First-principles data

HSE06 hybrid DFT gives SrCaLaBiO6 (Pc) a calculated bandgap energy of 4.08 eV.
HSE06 hybrid DFT gives cadmium cyanamide (#166) a calculated bandgap energy of 3.64 eV.
Experimentally, Dy2ZnS4 (orthorhombic) has a band gap of 3.1 eV. r2SCAN+rVV10 gives Dy$_2$ZnS$_4$ (#62) (remark: 4f levels left out) a calculated bandgap energy of 2.69 eV.
r2SCAN+rVV10 predicts that SrAg2 (Imma) has a calculated bandgap energy of 0.00 eV.
G0W0 with spin-orbit coupling gives Hg5Ga2Se8 (I-4m2) a calculated bandgap energy of 0.85 eV.
HSE06 hybrid DFT gives BaS$_4$O$_{13}$ (#15) a calculated bandgap energy of 7.05 eV.
Experimentally, BaMgF4 (Cmc21) has an optical gap of 9.5 eV (absorption onset from transmission and excitation spectra). r2SCAN meta-GGA predicts that BaMgF4 (Cmc21) has a calculated bandgap energy of 8.00 eV.
DD-r2SCANH with spin-orbit coupling predicts that GaAl2P3 (Cc) has a calculated bandgap energy of 2.54 eV.
HSE06 hybrid DFT predicts that Lu6Ge4O17 (P2/c) has a calculated bandgap energy of 5.38 eV.
In the lab, SrSb2O6 (P-31m) shows a band gap of 5.0 eV (powder, optical). G0W0 with spin-orbit coupling gives PbSb2O6-type strontium metaantimonate a calculated bandgap energy of 5.68 eV.
HSE06 hybrid DFT gives RbLaSiS4 (Pnma) a calculated bandgap energy of 3.72 eV.
Experiment gives Eu2SiO4 (P21/c) a band gap of 2.5 eV (295 K, optical absorption edge). HSE06 hybrid DFT predicts that orthorhombic europium orthosilicate has a calculated bandgap energy of 2.19 eV.
HSE06 hybrid DFT gives Bi$_2$TeO$_6$ (#15) a calculated bandgap energy of 2.91 eV.
r2SCAN+rVV10 predicts that In$_5$As$_3$Se$_3$ (#25) has a calculated bandgap energy of 0.38 eV.
In experiments on BaTa2O6 (orthorhombic), the band gap is 4.1 eV. HSE06 hybrid DFT predicts that barium metatantalate (#55) has a calculated bandgap energy of 4.46 eV.
In experiments on Li2MgSnSe4 (orthorhombic), the band gap is 2.62 eV. HSE06 hybrid DFT predicts that Li$_2$MgSnSe$_4$ (#82) has a calculated bandgap energy of 2.81 eV.
HSE06 hybrid DFT predicts that Y4BiSe2 (Cmcm) has a calculated bandgap energy of 0.00 eV.
DD-RSH-CAM with spin-orbit coupling predicts that yttrium carbodiimide (#12) has a calculated bandgap energy of 4.54 eV.
HSEsol predicts that Mg$_{16}$OTe$_8$S$_7$ (#82) has a calculated bandgap energy of 2.68 eV.
HSE06 hybrid DFT gives beryllium carbide (#225) a calculated bandgap energy of 1.92 eV.
Measurements on Mg3SbN (Pm-3m) find a smallest direct gap of 1.3 eV (film, 295 K, optical absorption onset). r2SCANh predicts that cubic antiperovskite Mg$_3$SbN has a calculated bandgap energy of 1.68 eV.
HSE06 hybrid DFT gives Rh16W7MoO48 (Fmmm) a calculated bandgap energy of 1.06 eV.
HSE06 hybrid DFT predicts that DySbTe2Se (R3m) (remark: 4f levels left out) has a calculated bandgap energy of 0.58 eV.
HSEsol gives Li24CoNb7O32 (Cm) a calculated bandgap energy of 2.54 eV.
HSE06 hybrid DFT predicts that defect chalcopyrite zinc aluminum telluride has a calculated bandgap energy of 2.46 eV.
HSE06 hybrid DFT predicts that AgTa$_2$F$_{12}$ (#2) has a calculated bandgap energy of 3.24 eV.
HSE06 hybrid DFT gives brucite (magnesium dihydroxide) a calculated bandgap energy of 6.45 eV.
r2SCAN meta-GGA gives rock-salt thorium mononitride (#225) a calculated bandgap energy of 0.00 eV.
HSE06 hybrid DFT predicts that LiGeTaO5 (C2/c) has a calculated bandgap energy of 5.50 eV.
r2SCAN+rVV10 predicts that Tl$_2$Zn$_3$F$_8$ (#166) has a calculated bandgap energy of 4.20 eV.
r2SCAN+U predicts that potassium chromite (#166) has a calculated bandgap energy of 3.22 eV.
r2SCAN+rVV10 gives Ni$_2$Ta$_9$S$_6$ (#189) a calculated bandgap energy of 0.00 eV.